Simulation summary

r2SCAN gives trigonal ordered Cd0.125Hg0.125Zn0.75Te (P3m1, trigonal) (remark: doubtful) an orientation-averaged phonon thermal conductivity at 300 K of 2.628 W/(m·K), a basal-plane (⊥ c) lattice thermal conductivity at T = 300 K of 3.272 W/(m·K), a c-axis κ_lat at 300 K of 1.339 W/(m·K) and an isotropic average of the lattice thermal conductivity tensor at 300 K in the absence of isotopic disorder of 2.704 W/(m·K).

PET-OMAD-S (machine-learned potential) predicts that Mg3Zn2O5 (R-3m) (at 4 GPa) has an orientation-averaged phonon thermal conductivity at 300 K of 10.48 W/(m·K), a basal-plane (⊥ c) lattice thermal conductivity at T = 300 K of 12.18 W/(m·K), a c-axis κ_lat at 300 K of 7.081 W/(m·K) and an isotropic average of the lattice thermal conductivity tensor at 300 K in the absence of isotopic disorder of 10.79 W/(m·K).

r2SCAN gives rhombohedral ordered Mg0.25Zn0.75O (R-3m, rhombohedral) (at p = 2 GPa) an orientation-averaged phonon thermal conductivity at 300 K of 7.780 W/(m·K), a basal-plane (⊥ c) lattice thermal conductivity at T = 300 K of 8.533 W/(m·K), a c-axis κ_lat at 300 K of 6.273 W/(m·K) and an isotropic average of the lattice thermal conductivity tensor at 300 K in the absence of isotopic disorder of 7.916 W/(m·K).

PET-MAD-S 1.6 (machine-learned potential) predicts that trigonal Al3 As2 Sb1 (P3m1, trigonal) (biaxially strained by -1% in the (0001) plane) has an orientation-averaged phonon thermal conductivity at 300 K of 37.63 W/(m·K), a basal-plane (⊥ c) lattice thermal conductivity at T = 300 K of 42.57 W/(m·K), a c-axis κ_lat at 300 K of 27.75 W/(m·K) and an isotropic average of the lattice thermal conductivity tensor at 300 K in the absence of isotopic disorder of 38.09 W/(m·K).

PET-OMat-S (machine-learned potential) predicts that tetragonal As3 Ga1 In2 (I-4m2, tetragonal) has an orientation-averaged phonon thermal conductivity at 300 K of 13.34 W/(m·K), a basal-plane (⊥ c) lattice thermal conductivity at T = 300 K of 14.42 W/(m·K), a c-axis κ_lat at 300 K of 11.19 W/(m·K) and an isotropic average of the lattice thermal conductivity tensor at 300 K in the absence of isotopic disorder of 13.38 W/(m·K).

r2SCAN+D3(BJ) predicts that trigonal ordered Hf0.5Zr0.5S2 (P-3m1, trigonal) (SL with (m, n) = (2, 2)) has an orientation-averaged phonon thermal conductivity at 300 K of 9.811 W/(m·K), a basal-plane (⊥ c) lattice thermal conductivity at T = 300 K of 14.13 W/(m·K), a c-axis κ_lat at 300 K of 1.179 W/(m·K) and an isotropic average of the lattice thermal conductivity tensor at 300 K in the absence of isotopic disorder of 9.964 W/(m·K).

PET-OMat-S (machine-learned potential) predicts that Li4NCl (R-3m) has an orientation-averaged phonon thermal conductivity at 300 K of 2.477 W/(m·K), a basal-plane (⊥ c) lattice thermal conductivity at T = 300 K of 2.803 W/(m·K), a c-axis κ_lat at 300 K of 1.826 W/(m·K) and an isotropic average of the lattice thermal conductivity tensor at 300 K in the absence of isotopic disorder of 2.499 W/(m·K).

PET-OMAD-S (machine-learned potential) predicts that tetragonal Cu2 O2 Sr1 (I4_1/amd, tetragonal) has an orientation-averaged phonon thermal conductivity at 300 K of 1.543 W/(m·K), a basal-plane (⊥ c) lattice thermal conductivity at T = 300 K of 1.491 W/(m·K), a c-axis κ_lat at 300 K of 1.647 W/(m·K) and an isotropic average of the lattice thermal conductivity tensor at 300 K in the absence of isotopic disorder of 1.546 W/(m·K).

PET-OMat-S+D3(BJ) (machine-learned potential) gives cubic BAs (F-43m) (+5.4% shear strain between [110] and [001]) an orientation-averaged phonon thermal conductivity at 300 K of 1075 W/(m·K) and an isotropic average of the lattice thermal conductivity tensor at 300 K in the absence of isotopic disorder of 1218 W/(m·K). When unstrained BAs (F-43m) is measured, the thermal conductivity is 2400 W/(m K) (295 K, nanosecond TDTR with no transducer).

r2SCAN gives hexagonal Be1 Na1 P1 (P-6m2, hexagonal) (remark: doubtful: two programs disagree under PBEsol) an orientation-averaged phonon thermal conductivity at 300 K of 15.63 W/(m·K), a basal-plane (⊥ c) lattice thermal conductivity at T = 300 K of 20.35 W/(m·K), a c-axis κ_lat at 300 K of 6.202 W/(m·K) and an isotropic average of the lattice thermal conductivity tensor at 300 K in the absence of isotopic disorder of 15.63 W/(m·K).

PBEsol predicts that trigonal O5 Se1 Zn6 (P31m, trigonal) has an orientation-averaged phonon thermal conductivity at 300 K of 10.87 W/(m·K), a basal-plane (⊥ c) lattice thermal conductivity at T = 300 K of 10.62 W/(m·K), a c-axis κ_lat at 300 K of 11.37 W/(m·K) and an isotropic average of the lattice thermal conductivity tensor at 300 K in the absence of isotopic disorder of 11.33 W/(m·K).

PET-OMat-S (machine-learned potential) predicts that Mg4ZnO5 (Immm) (-1% biaxial strain in the (010) plane) has an orientation-averaged phonon thermal conductivity at 300 K of 15.57 W/(m·K) and an isotropic average of the lattice thermal conductivity tensor at 300 K in the absence of isotopic disorder of 16.16 W/(m·K).